First-principles data

When monoclinic C2VZr (C2/m, #12) is calculated with r2SCAN meta-GGA, the formation enthalpy is -0.67 eV atom⁻¹.
We ran DFT (PBE) on triclinic Al2I2P2Zn (P1, #1) and found that its density is 3.591 g/cm³, its average nearest-neighbor distance is 2.429 Å, its a is 7.286 Å, its b-axis length is 7.433 Å and its lattice constant c is 7.907 Å.
We ran PET-OMat-S (machine-learned potential) on monoclinic Cu3PtSn4 (P2/m, #10) (remark: without LO-TO splitting) and found that its highest phonon wavenumber at q = 0 (without LO–TO splitting) is 235 cm⁻¹.
When tetragonal Al3Ga2P5 (I-4m2, #119) (pressurized to 6 GPa) is calculated with DFT (PBE), the low-frequency dielectric constant is 10.8.
We ran MACE-MPA-0 (machine-learned potential) on trigonal AlAs3GaIn (P3m1, #156) and found that its Hill shear modulus is 26.44 GPa, its modulus of elasticity (Hill average) is 69.45 GPa, its C11 is 106.0 GPa, its C12 is 43.50 GPa, its C13 is 34.99 GPa and its C33 is 119.5 GPa.
We ran RPBE on hexagonal MoS2Se2Ta (P-6m2, #187) (-3% biaxial strain in (0001), no Poisson relaxation) and found that its D(E) averaged from about 0.2 eV below to about 0.2 eV above EF is 0.573 states/eV per atom.
We ran DFT-LDA on In5AlN6 (Cm) and found that its V/N is 14.4 A^3/atom.
When orthorhombic Cd2S5SeTe2Zn6 (Cmm2, #35) (biaxially strained by +1% in the (001) plane) is calculated with DFT (PBE), the directionally averaged hole effective mass (harmonic mean) is 0.264 m₀, the E_strain is 0.824 meV atom⁻¹ and the average in-plane normal stress (+ tensile, − compressive) is 0.645 GPa.
As measured, unstrained LiLa2RuO6 (P21/c) has an ordered moment of 2.2 μB (for Ru, give or take 0.2, by neutron diffraction). When LiLa2RuO6 (P21/c) (-2.25% biaxial strain in the (010) plane) is calculated with HSE06@PBE, the largest atomic spin magnetic moment is 1.902 μ_B.
When Ti (Fm-3m) is calculated with PW91 (remark: doubtful: it includes the strain energy of another functional's geometry), the relative energy E_rel (reference: P6/mmm structure) is 64.63 meV atom⁻¹.
When monoclinic GeSSe (Pc, #7) is calculated with PET-OMat-S+D3(BJ) (machine-learned potential), the Hill shear modulus is 17.21 GPa, the modulus of elasticity (Hill average) is 41.31 GPa, the ω_max(Γ) of the simulation cell is 377.4 cm⁻¹ and the energy relative to the I212121 ordering is 1.926 meV atom⁻¹.
We ran SevenNet-l3i5 (machine-learned potential) on MgGeN2 (P3m1) (remark: without LO-TO splitting) and found that its highest phonon wavenumber at q = 0 (without LO–TO splitting) is 778 cm⁻¹.
When MoSn2S2Se4 (P-3m1) is calculated with rev-vdW-DF2, the V/N is 23.1 A^3/atom.
We ran PET-OMat-S+D3(BJ) (machine-learned potential) on alpha-PbO (P4/nmm) (-1.5% biaxial strain in the (001) plane, other dimensions held) and found that its lowest ω_opt(Γ) (< 0 if imaginary) is 80.88 cm⁻¹.
We ran rSCAN on a 2D sheet of S4Se3Si2Sn2Te (remark: doubtful) and found that its workfunction is 5.36 eV.
Experiment gives WSe2 (P63/mmc) a volume of 20.26 Å³/atom (diffraction). When 3R-tungsten(IV) selenide is calculated with GFN1-xTB (tight binding), the V/N is 18.7 A^3/atom.
When cubic BaHfO6SrTi (F-43m, #216) is calculated with PBE+U, the theoretical band gap Eg is 2.91 eV.
When cubic Mg2O4V (Fd-3m, #227) (without spin polarization) is calculated with revPBE (remark: doubtful: the average over energy may be far from the value at the Fermi level itself, and can even change the other way), the D(E) averaged from about 0.4 eV below to about 0.4 eV above EF is 0.605 states/eV per atom.
When unstrained GaP (cubic -43m, F-43m) is measured, the density is 4130 kg/m³. When zinc-blende GaP (F-43m) (+2.4% biaxial strain in the (001) plane) is calculated with DFT (PBE), the density is 3.905 g/cm³, the average nearest-neighbor distance is 2.406 Å, the minimum first-shell distance around P is 2.406 Å, the first-shell P bond distance (max.) is 2.406 Å and the lattice strain perpendicular to the (001) planes is -2.022 %.
When rhombohedral Bi2MgO6Ti (R-3, #148) (biaxially strained by +1.5% in the (0001) plane) is calculated with SevenNet-0+D3(BJ) (machine-learned potential), the E_strain is 4.438 meV atom⁻¹ and the average in-plane normal stress (+ tensile, − compressive) is 3.736 GPa.
When monoclinic GeNiPtSi (Pm, #6) is calculated with DFT (PBEsol), the formation enthalpy is -0.52 eV atom⁻¹.
We ran DFT (PBE) on a sheet of In4SSe2Te3 and found that its in-plane ⟨Y2D⟩ is 39.25 N/m.
We ran SevenNet-0 (machine-learned potential) on tetragonal CoMo2 (I4/mcm, #140) and found that its Hill shear modulus is 37.04 GPa, its modulus of elasticity (Hill average) is 105.5 GPa, its C11 is 308.8 GPa, its C12 is 230.8 GPa, its C13 is 186.6 GPa and its C33 is 267.0 GPa.
We ran DFT-LDA on SiGeO4 (Pnc2) (remark: doubtful: it includes the strain energy of another functional's geometry) and found that its formation enthalpy is -2.49 eV atom⁻¹.
When tetragonal Ga2LaMn (P4/mmm, #123) (biaxially strained by +1.2% in the (001) plane) is calculated with DFT (PBEsol), the lattice strain perpendicular to the (001) planes is -0.821 %.
We ran DFT (PBEsol) on monoclinic Ge4Si7Sn (Cm, #8) and found that its lowest ω_opt(Γ) (< 0 if imaginary) is 51.76 cm⁻¹.
When hexagonal MoSeTe (P63mc, #186) is calculated with MACE-MPA-0+D3(BJ) (machine-learned potential), the Hill shear modulus is 26.67 GPa, the modulus of elasticity (Hill average) is 67.78 GPa, the C11 is 129.9 GPa, the C12 is 32.77 GPa, the C13 is 21.13 GPa and the C33 is 63.16 GPa.
When Tl2ClI (Amm2) (-1.5% uniaxial strain along [100]) is calculated with HSE06 hybrid DFT, the theoretical minimum vertical band gap is 2.373 eV.
Measurements on InN (P63mc) find a C12 of 104 GPa (wurtzite, 300 K). Measurements on InN (P63mc) find a C11 of 225 GPa (film, grazing-incidence inelastic x-ray scattering), a C13 of 108 GPa (film, grazing-incidence inelastic x-ray scattering) and a C33 of 265 GPa (film, grazing-incidence inelastic x-ray scattering). We ran PET-OMat-S+D3(BJ) (machine-learned potential) on wurtzite indium mononitride and found that its Hill shear modulus is 56.57 GPa, its modulus of elasticity (Hill average) is 148.0 GPa, its C11 is 211.0 GPa, its C12 is 96.61 GPa, its C13 is 84.01 GPa and its C33 is 205.1 GPa.
We ran r2SCAN meta-GGA on CaCl2-type platinic oxide (+2.4% biaxial strain in (001), no Poisson relaxation) and found that its lowest ω_opt(Γ) (< 0 if imaginary) is 166.6 cm⁻¹.
We ran DFT (PBEsol) on monoclinic IrSi4Ti3 (Pm, #6) and found that its D(E) averaged from about 0.2 eV below to about 0.2 eV above EF is 0.560 states/eV per atom.
When a sheet of HfPtS2Se2 (+1.6% biaxial strain in its plane) is calculated with DFT (PBEsol) (remark: doubtful), the conduction band minimum below the vacuum level is 5.20 eV.